## GaPOS3 (P1), +1.2% uniaxial strain along [001]
DFT-PBEsol results
static dielectric constant: 8

## NaTlTe2 (P-6m2)
DFT-HSE06 results
remark: doubtful
calculated band gap: 0.5 eV

## RuPSe (P21/c), +1.5% biaxial strain in the (001) plane
TASK results
calculated band gap: 0.4 eV

## MoPt2 (Immm), -2% uniaxial strain along [010]
DFT-PBEsol results
calculated band gap: 0.0 eV

## AgIr7 (P4/mmm), -1.5% biaxial strain in the (110) plane
DFT-HSE06 results
volume: 14 Å³/atom

## Al2BP3 (Imm2)
SOGGA11 results
calculated smallest direct gap: 0.663 eV

## NbW3 (Immm), at 8 GPa
BLYP results
remark: without LO-TO splitting
highest zone-center phonon frequency: 251 cm-1

## wurtzite CdTe (P6_3mc), +4.5% shear strain between [11-20] and [1-100]
B1WC results
remark: without LO-TO splitting
highest zone-center phonon frequency: 150 cm-1
experimental value: unstrained CdTe (F-43m): highest zone-centre phonon = 141 cm⁻¹ (Raman scattering)